Computed values

We ran SevenNet-l3i5 (machine-learned potential) on rhombohedral RbLi2AsCl6 (space group R-3, rhombohedral) and found that its atomic volume is 29 Å³/atom. When rhombohedral AuSn4Sb (space group R-3m, rhombohedral) is calculated with DFT (PBEsol), the average DOS within approximately ±0.2 eV of the Fermi level is 0.439 states/eV per atom. When BaCu2SiTe4 (space group I222) is calculated with r2SCAN meta-GGA, the median photon energy of the optical transitions is 4.263 eV. When In2Al3As4Sb (space group Imm2) (on the lattice of Ga2Al3As4Sb) is calculated with TASK (remark: doubtful), the hole eff. mass (directional harmonic avg.) is 0.386 mₑ. We ran HSE06 hybrid DFT on Al5Sb3Te3 (space group Pmm2) and found that its computed lowest direct band-gap energy E_dir is 1.603 eV. When tetragonal Ni2CrS4 (space group I-42m, tetragonal) is calculated with r2SCAN+rVV10, the computed bandgap is 0.0 eV. When tetragonal TiMo2Al2 (space group P4/mbm, tetragonal) (-1.2% isotropic strain within the (110) plane) is calculated with r2SCAN meta-GGA, the unit-cell edge length a is 6.737 Å, the c-axis length is 3.351 Å, the density is 6.416 g cm⁻³, the nearest-neighbor distance averaged over all atoms is 2.513 Å, the minimum first-shell distance around Al is 2.420 Å and the maximum distance from Al to its first-shell neighbors is 2.665 Å. We ran DFT (PBEsol) on monoclinic TiCrPd4 (space group C2/m, monoclinic) (remark: not the ground state) and found that its average DOS within approximately ±0.2 eV of the Fermi level is 0.750 states/eV per atom, its spin polarization around the Fermi energy is 7.12 %, its isotropic shear modulus μ (Hill approximation) is 69.72 GPa, its Hill Young's modulus E_H is 185.2 GPa, its highest spin magnetic moment among all atomic sites is 2.523 Bohr magnetons and its VRH Poisson's ratio is 0.328. We ran DFT (PBEsol) on tetragonal Nb4MoGe3 (space group I4/mcm, tetragonal) and found that its average DOS within approximately ±0.4 eV of the Fermi level is 0.581 states/eV per atom, its isotropic shear modulus μ (Hill approximation) is 108.5 GPa, its Hill Young's modulus E_H is 276.7 GPa, its elastic stiffness coefficient c11 is 380.6 GPa, its elastic stiffness coefficient c12 is 141.7 GPa and its elastic stiffness coefficient c13 is 111.2 GPa. In experiments on C5H5Br2N (Pca21) at ambient pressure, the volume is 13.59 Å³/atom (293 K, diffraction). When orthorhombic C5H5Br2N (space group Pca21, orthorhombic) (6 GPa) is calculated with rVV10, the atomic volume is 11 Å³/atom. We ran AM05 on CoPtPdCu (space group P4mm) (spins parallel) and found that its net spin moment is 0.6 μB per atom. When orthorhombic MnAu5 (space group Amm2, orthorhombic) is calculated with r2SCAN meta-GGA, the atomic volume is 17 Å³/atom.